When Ag2CdSiS4 (Pmn21) is measured, the band gap is 2.56 eV (powder, diffuse reflectance).
Q: What does G0W0 with spin-orbit coupling give for wurtz-stannite Ag2CdSiS4?
A: The calculated bandgap is 2.39 eV.

Q: What does DFT (r2SCAN) give for Hf5Te4 (hafnium telluride) (space group I4/m)?
A: The calculated bandgap is 0.00 eV.

Experimentally, BaSn(PO4)2 (C2/m) has an optical gap of 3.65 eV (UV absorption edge, UV-Vis absorption).
Q: What does hybrid DFT (HSE06) give for BaSn(PO4)2 (space group C2/m)?
A: The calculated bandgap is 5.94 eV.

Q: What does hybrid DFT (HSE06) give for Ag4SiO4 (space group P42/n)?
A: The calculated bandgap is 1.86 eV.

Q: What does hybrid DFT (HSE06) give for MgCdBr4 (magnesium cadmium bromide) (space group R-3m)?
A: The calculated bandgap is 4.51 eV.

Experimentally, CoGa2O4 (Fd-3m) has an optical gap of 3.55 eV (single crystal, melt-grown bulk, ellipsometry).
Task: estimate the r²SCAN+U result for CoGa2O4 (space group Fd-3m).
Answer: calculated bandgap 2.64 eV

Q: What does hybrid DFT (HSE06) give for Bi7ScV24O72 (bismuth scandium vanadium oxide) (space group C2)?
A: The calculated bandgap is 3.88 eV.

Task: estimate the hybrid DFT (HSE06) result for Zn3O(SO4)2 (zinc oxysulfate) (space group Cmcm).
Answer: calculated bandgap 5.60 eV

Q: What does DFT (r2SCAN) give for Sc4ZrN5 (scandium zirconium nitride) (space group I4/m)?
A: The calculated bandgap is 0.00 eV.

Q: What does r²SCANh give for Mg15Zn8GeSe16S8 (space group P1)?
A: The calculated bandgap is 2.46 eV.

Q: What does DFT (r2SCAN) give for Rh3Cu5 (space group R-3m)?
A: The calculated bandgap is 0.00 eV.

Task: estimate the r²SCANh result for BiIn8Ga16Al7O48 (space group C2).
Answer: calculated bandgap 2.64 eV

Task: estimate the hybrid DFT (HSE06) result for Ba7CaGa32O56 (barium calcium gallium oxide) (space group C2).
Answer: calculated bandgap 4.22 eV

Task: estimate the DD-r²SCANH with spin-orbit coupling result for Ca4ZnO5 (calcium zinc oxide) (space group I4).
Answer: calculated bandgap 6.22 eV

Task: estimate the hybrid DFT (HSE06) result for RbGdPdO3 (rubidium gadolinium palladium oxide) (space group C2/m).
Answer: calculated bandgap 2.38 eV

Task: estimate the GW (G0W0 from r²SCAN) result for ScAlCO (space group R-3m).
Answer: calculated bandgap 1.54 eV

Q: What does r²SCAN+rVV10 give for Na2VF5 (sodium vanadium fluoride) (space group P2_1/c)?
A: The calculated bandgap is 1.26 eV.

Q: What does DFT (LDA) give for Sc4HfN4 (space group R-3m)?
A: The calculated bandgap is 0.00 eV.

Task: estimate the G0W0 with spin-orbit coupling result for Pb2GeO4 (lead orthogermanate) (space group P4_2/mbc).
Answer: calculated bandgap 3.33 eV

Task: estimate the hybrid DFT (HSE06) result for PbS3 (lead sulfide) (space group P2_1/m).
Answer: calculated bandgap 0.59 eV

Task: estimate the hybrid DFT (HSE06) result for AgCuZrTe3 (silver copper zirconium telluride) (space group C2/m).
Answer: calculated bandgap 0.60 eV

Q: What does hybrid DFT (HSE06) give for CaYSbSe4 (space group P2/m)?
A: The calculated bandgap is 1.24 eV.

Task: estimate the hybrid DFT (HSE06) result for Ag3Zr2F14 (silver zirconium fluoride) (space group P-1).
Answer: calculated bandgap 2.90 eV

Q: What does DFT (r2SCAN) give for Ba4CaPdSi8B4O28 (space group Fmm2)?
A: The calculated bandgap is 2.51 eV.

Q: What does r²SCAN+rVV10 give for Sc3TiO6 (scandium titanium oxide) (space group R-3)?
A: The calculated bandgap is 0.52 eV.

Task: estimate the hybrid DFT (HSE06) result for Ga7Sn8MoF40 (gallium tin molybdenum fluoride) (space group P-1).
Answer: calculated bandgap 3.52 eV

Task: estimate the DD-r²SCANH with spin-orbit coupling result for CuCd2InS4 (copper cadmium indium sulfide) (space group Pmn2_1).
Answer: calculated bandgap 1.64 eV

Q: What does DFT (r2SCAN) give for Ca8TaNb7O24(O2)4 (space group P1)?
A: The calculated bandgap is 3.55 eV.

Task: estimate the G0W0 with spin-orbit coupling result for CdZn3Te4 (cadmium zinc telluride) (space group P-43m).
Answer: calculated bandgap 2.01 eV

Task: estimate the r²SCAN+rVV10 result for CaYBiSe4 (calcium yttrium bismuth selenide) (space group P2/m).
Answer: calculated bandgap 1.29 eV

Q: What does hybrid DFT (HSE06) give for Lu3ScS6 (lutetium scandium sulfide) (space group R3)?
A: The calculated bandgap is 3.19 eV.

When CdTe (P63mc) is measured, the band gap is 1.47 eV (film, UV-Vis absorption).
Q: What does hybrid DFT (HSE06) give for wurtzite cadmium telluride?
A: The calculated bandgap is 1.61 eV.